First-principles data

monoclinic Li4Ti3Sn2O12 (#15) by HSE06 → average volume per atom 11.0 Å³ per atom
rhombohedral Ca2IrB (#160) by optB86b-vdW → average volume per atom 22.2 Å³ per atom
LuBiO2 (R-3m) by r²SCAN → average volume per atom 17.5 Å³ per atom
monoclinic In2Ge2O7 (#14) by r²SCAN → average volume per atom 12.8 Å³ per atom; vs experimental value: In2Ge2O7 (C2/m): volume 12.73 Å³/atom (300 K, diffraction)
tetragonal CdBe4Te5 (#82) by r2SCAN+rVV10 → average volume per atom 24.4 Å³ per atom
cubic Ti2MnBe (#225) by r²SCAN → average volume per atom 12.9 Å³ per atom
tetragonal KGa3 (#119) by r²SCAN → average volume per atom 23.8 Å³ per atom; vs experimental value: volume 24.30 Å³/atom (diffraction)
orthorhombic Sr3Fe2O5 (#71) by r2SCAN+U → average volume per atom 14.6 Å³ per atom